Calculated properties

Crystal, Symmetry, Method, Remark, Result, lab value
CoCr(PO4)2, P2_1/m, HSE06 hybrid DFT, -, calculated minimum direct band gap 2.38 eV, -
NiPdGaF6 (nickel palladium gallium fluoride), C2/c, HSE06 hybrid DFT, -, calculated minimum direct band gap 2.97 eV, -
MgHfO3, R-3, HSE06 hybrid DFT, -, calculated minimum direct band gap 6.78 eV; calculated SOC-corrected band gap 6.74 eV; calculated Eg^dir (with SOC) 6.77 eV, -
ThNbN3 (thorium niobium nitride), Cmcm, HSE06 hybrid DFT, -, calculated minimum direct band gap 1.96 eV; calculated SOC-corrected band gap 1.97 eV; calculated Eg^dir (with SOC) 1.98 eV, -
Ca3EuN2I2, P3m1, HSE06 hybrid DFT, -, calculated minimum direct band gap 1.74 eV, -
Nd(SO4)(OH), P21/c, GW (G0W0@r2SCAN), 4f levels left out, calculated minimum direct band gap 9.34 eV; VBM quasiparticle weight Z 0.80; quasiparticle weight at the conduction band minimum 0.86, -
Cs2Ce2Se3S, P3m1, HSE06 hybrid DFT, -, calculated minimum direct band gap 2.96 eV, -
alpha-zirconium nitride chloride, Pmmn, HSE06 hybrid DFT, -, calculated minimum direct band gap 2.91 eV; calculated SOC-corrected band gap 2.91 eV, "ZrNCl (R-3m): smallest direct gap = 3.4 eV (at an unstated temperature, by optical absorption), band gap = 2.5 eV"
RbPaV2O8 (rubidium protactinium vanadium oxide), P-3m1, r2SCAN meta-GGA, -, calculated minimum direct band gap 3.56 eV; calculated SOC-corrected band gap 3.41 eV, -
(C8H14N2)Br2, P-1, r2SCAN+rVV10, -, calculated minimum direct band gap 3.89 eV, -
Tl2MgO4 (thallium magnesium oxide), Imma, HSE06 hybrid DFT, -, calculated minimum direct band gap 0.94 eV; calculated SOC-corrected band gap 0.93 eV; calculated Eg^dir (with SOC) 0.93 eV, -
BaSrCaMgSi2O8, P3m1, HSE06 hybrid DFT, -, calculated minimum direct band gap 6.68 eV; calculated SOC-corrected band gap 6.63 eV, -
C8H15F6N2P, P21/m, HSE06 hybrid DFT, -, calculated minimum direct band gap 6.40 eV; calculated SOC-corrected band gap 6.40 eV, -
Rb2CeSe3 (rubidium cerium selenide), C2/m, HSE06 hybrid DFT, -, calculated minimum direct band gap 1.91 eV; calculated SOC-corrected band gap 1.83 eV, -
MnFeAlS4, P4122, HSE06 hybrid DFT, -, calculated minimum direct band gap 1.13 eV, -
K3Sm2TbSe6 (potassium samarium terbium selenide), C2/m, HSE06 hybrid DFT, 4f levels left out, calculated minimum direct band gap 3.14 eV, -
Tb4GaSbS9, Aea2, r2SCAN meta-GGA, 4f levels left out, calculated minimum direct band gap 2.65 eV; calculated SOC-corrected band gap 2.54 eV; calculated Eg^dir (with SOC) 2.58 eV, band gap = 2.44 eV (orthorhombic)
Er2SiO4S, Cmce, HSE06 hybrid DFT, 4f levels left out, calculated minimum direct band gap 3.88 eV, -
KTaVO5 (potassium tantalum vanadium oxide), C2/c, r2SCAN+U, -, calculated minimum direct band gap 0.92 eV; calculated SOC-corrected band gap 0.87 eV, -
ordered In0.25Ga0.75N, P3m1, HSE06 hybrid DFT, -, calculated minimum direct band gap 1.86 eV; calculated SOC-corrected band gap 1.86 eV, "In0.25Ga0.75N (alloy, wurtzite, P63mc): band gap = 2.71 eV (film, spectroscopic ellipsometry); In0.25Ga0.75N (alloy, P63mc): band gap = 2.55 eV (film, 105 nm, 295 K, optical transmission)"
Li4PbCu3F12 (lithium lead copper fluoride), Im-3, HSE06 hybrid DFT, -, calculated minimum direct band gap 4.97 eV; calculated SOC-corrected band gap 4.89 eV, -
CsInO2 (cesium indium oxide), Pna2_1, HSE06 hybrid DFT, -, calculated minimum direct band gap 3.45 eV; calculated SOC-corrected band gap 3.44 eV, -
C24H40O6, P-1, HSE06 hybrid DFT, -, calculated minimum direct band gap 5.89 eV; calculated SOC-corrected band gap 5.79 eV, -
Rb2HCl, R-3m, HSE06 hybrid DFT, -, calculated minimum direct band gap 4.91 eV; calculated SOC-corrected band gap 4.52 eV, -